Computed values

Ni3Pt2Pd2Mn in I4mm, No. 107, superlattice period 1 + 1
functional: PBEsol+DMFT
largest lasting moment of a d shell in the paramagnet: 3.870 μB
largest instantaneous moment of a d shell: 3.989 μB

ordered Cd0.5Hg0.5Te in P3m1, No. 156, superlattice period 1 + 1
functional: PET-OMat-S+D3(BJ) (machine-learned potential)
shear modulus (Hill average): 12.61 GPa
Young's modulus (Hill average): 34.27 GPa
Poisson's ratio (Hill average): 0.359
longitudinal speed of sound in a polycrystal: 2.914 km/s
transverse speed of sound in a polycrystal: 1.367 km/s
elastic Debye temperature: 140.1 K

fluorite-type platinum dialuminide
functional: HSEsol
density of states within about 0.4 eV of the Fermi level: 0.331 states/eV per atom

K4Ge4As2SbP in Cm, No. 8
functional: r2SCAN
mean distance from Ge to its 3 nearest neighbours: 2.571 Å

CaRhGeN in P4/nmm
functional: r2SCAN
density: 5.773 g/cm³
mean distance to the nearest neighbour: 2.073 Å
lattice constant a: 3.899 Å
lattice constant c: 8.691 Å
mean distance from Ge to its nearest neighbour: 1.796 Å

Y3ZrIr4 in P4/mmm
functional: MS0
density of states within about 0.4 eV of the Fermi level: 0.441 states/eV per atom

Pt2MgSi2 in Cmcm, No. 63
functional: PBEsol
formation energy: -0.72 eV/atom

tantalum disilicide in Fddd, No. 70
functional: HSE06
calculated band gap: 0.00 eV
expt.: TaSi2 (P6422): band gap 0 eV (a metal, no gap)

cadmium diarsenide in I4122, No. 98
functional: LDA
volume: 23.9 Å³/atom

GaAlHgAgO4 in P-6m2, No. 187, superlattice period 2 + 2
functional: rMGGAC
density of states within about 0.4 eV of the Fermi level: 0.277 states/eV per atom

ZrGe2 in Fddd
functional: SCAN
density of states within about 0.4 eV of the Fermi level: 0.338 states/eV per atom

PtCoFe2 in I4/mmm, No. 139
functional: PBEsol+SOC
density of states within about 0.4 eV of the Fermi level: 1.177 states/eV per atom
largest spin moment on one atom: 2.605 μB
largest orbital moment on one atom, in size: 0.068 μB

In4HgSeTeS in P2/m, 1 + 1 superlattice
functional: PBEsol
density of states within about 0.4 eV of the Fermi level: 0.346 states/eV per atom

Lu2NiIrAl4 in Amm2, 1 + 1 superlattice
functional: PBEsol
calculated band gap: 0.00 eV

GaInY2C2O2 in P3m1, No. 156, superlattice period 1 + 1
functional: LDA
electron effective mass: 0.67 m_e

Pd3S in Cmcm, No. 63
functional: r2SCAN+SOC
calculated band gap: 0.00 eV

PdSeS in P212121
functional: LDA
remark: doubtful: it includes the strain energy of another functional's geometry
formation energy: -0.30 eV/atom

CVMo in P-3m1, 4 + 4 superlattice
functional: AM05
volume: 11.5 Å³/atom

LaAlTeSe in Pm, 3 + 3 superlattice
functional: PBEsol
bulk modulus: 58 GPa

InCuAu4 in Cmmm, No. 65
functional: LDA
density of states within about 0.4 eV of the Fermi level: 0.294 states/eV per atom

bismuth indate in P63/mmc, No. 194
functional: HSE03
calculated band gap: 1.92 eV

Ir3Rh3Sn2 in R-3m, 2 + 2 superlattice
functional: r2SCAN
formation energy: -0.10 eV/atom

Hf2CTe in R3m, No. 160
functional: r2SCAN
calculated band gap: 0.00 eV

boron monoselenide, 2D sheet, two monolayers in the same orientation, selenium above boron
functional: rVV10
binding energy of the two layers: 0.341 J/m²